First-principles data

r2SCAN+U+rVV10 run on MnVI4 (space group #10) finished: average QTAIM atomic volume of Mn = 13.5 Å^3, average QTAIM atomic volume of V = 13.4 Å^3, average QTAIM atomic volume of I = 43.1 Å^3
DFT (r2SCAN) run on ZnTiSb(PO4)3 (space group #161) finished: electric field gradient Vzz at Zn = -2.76 ×10²¹ V/m², EFG asymmetry (Zn) = 0.00, magnitude of the Zn quadrupole coupling constant = 8.13 MHz, highest nuclear quadrupole resonance frequency of zinc = 2.44 MHz, electric field gradient Vzz at Ti = 1.08 ×10²¹ V/m², EFG asymmetry (Ti) = 0.00
DFT (r2SCAN) run on Y3Zn9Al2 (space group #71) (remark: metallic, and in good metals electrons carry most of the heat) finished: Pugh's ratio B/G = 1.60, vl = 5.05 km s⁻¹, speed of sound (transverse waves) = 2.95 km s⁻¹, average sound speed v_avg = 3.27 km s⁻¹, Debye characteristic temperature = 374 K, κ_min = 0.90 W m-1 K-1
r2SCAN shifted to the HSE06 gap run on Cs2Sb3O(PO4)3 (space group #2) finished: refractive index at 589 nm at 37° to the c axis = 1.76, refractive index at 589 nm in a direction 17° from the a axis = 1.77, n (λ = 589 nm, E at 38° to b) = 1.79
DFT (r2SCAN) run on In2Ga4Sn (space group #65) finished: NN Ga–Ga separation = 2.84 Å, shortest In–Ga distance = 3.09 Å, NN Sn–Sn separation = 3.12 Å
DFT (r2SCAN) run on AgCuGeSe3 (space group #9) finished: Pugh's ratio B/G = 2.85, vl = 3.91 km s⁻¹, speed of sound (transverse waves) = 1.91 km s⁻¹, average sound speed v_avg = 2.15 km s⁻¹, Debye characteristic temperature = 223 K, κ_min = 0.52 W m-1 K-1
r2SCAN shifted to the HSE06 gap run on LiPb2B5O10 (space group #11) finished: absorption threshold for vertical transitions at α = 1 μm⁻¹ = 5.30 eV, computed energy difference ΔE (absorption onset minus band gap) = 0.54 eV, absorption threshold for vertical transitions at α = 10 μm⁻¹ = 5.59 eV, direct absorption coefficient at 589 nm = 0.00 per μm, η_max of an ideal 0.5 μm thick solar cell (direct transitions only) = 0.0 %
DFT (r2SCAN) run on Ti3TaMn4 (space group Pmmm) finished: atomic volume = 13.8 Å3/atom
DFT (r2SCAN) run on CdRh2O4 (space group Fd-3m) finished: CBM effective mass = 0.59 mₑ
r2SCAN+U run on Ac2MnScO6 (space group #123) finished: lightness (L*) = 39, a* value = -1, CIE 1976 b* coordinate = -7, CIELAB chroma = 7
DFT (r2SCAN) run on YGaAl (space group #12) finished: mean interband ε″ (800–2500 nm) = 31
hybrid DFT (HSE06) run on Zn3P2S8 (space group #118) finished: computed E_gap = 3.46 eV [measured: band gap = 3.12 eV (optical)]
DFT (r2SCAN) run on Mg4RhIn3 (space group #123) finished: shortest Mg–Rh distance = 2.68 Å, shortest Mg–In distance = 3.13 Å
DFT (r2SCAN) run on ScRhIn (space group Pnma) finished: product of resistivity and electron mean free path along the least favourable axis = 41.6 ×10⁻¹⁶ Ω m²
DFT (r2SCAN) run on CaMo6S8 (space group #148) finished: lightness (L*) = 73, a* value = -3, CIE 1976 b* coordinate = 7, CIELAB chroma = 8
r2SCAN shifted to the HSE06 gap run on Ba2CuTeO6 (space group #12) finished: refractive index nearly perpendicular to (100) at a wavelength of 589 nm = 1.96, n (λ = 589 nm, E at 15° to b) = 2.01, refractive index at 589 nm at 16° to the c axis = 2.03